InSnTe2 in P4/mmm, #123, biaxial ε∥ = +0.5%, (001) plane; LDA (remark: without LO-TO splitting); ω_max(Γ): 108 cm⁻¹
HfSiO4 in I41md; LDA (remark: without LO-TO splitting); ω_max(Γ): 916 cm⁻¹ [experiment: HfSiO4 (I41/amd): highest zone-centre phonon 1018 cm⁻¹ (Raman spectroscopy)]
ZnHfO3 in R3c, #161; MACE-MPA-0 (machine-learned potential) (remark: doubtful; without LO-TO splitting); ω_max(Γ): 723 cm⁻¹
TiWCo3Al3 in P-4m2; PET-OMat-S (machine-learned potential) (remark: without LO-TO splitting); ω_max(Γ): 393 cm⁻¹
cubic PbTiO3 in Pm-3m, #221; PBE (remark: without LO-TO splitting); ω_max(Γ): 462 cm⁻¹ [experiment: PbTiO3 (tetragonal perovskite, P4mm): highest zone-centre phonon 626.8 cm⁻¹ (ceramic, 300 K, unpolarised Raman)]
In2NP in Pmc2_1, #26, uniaxial [100] strain of +1%; SevenNet-l3i5+D3(BJ) (machine-learned potential) (remark: without LO-TO splitting); ω_max(Γ): 471 cm⁻¹
AcH2 in Fm-3m, #225, uniaxial [111] strain of -1.5%; PBEsol (remark: without LO-TO splitting); ω_max(Γ): 961 cm⁻¹
Cd2HgS3 in P3m1; PET-OMAD-S (machine-learned potential) (remark: without LO-TO splitting); ω_max(Γ): 288 cm⁻¹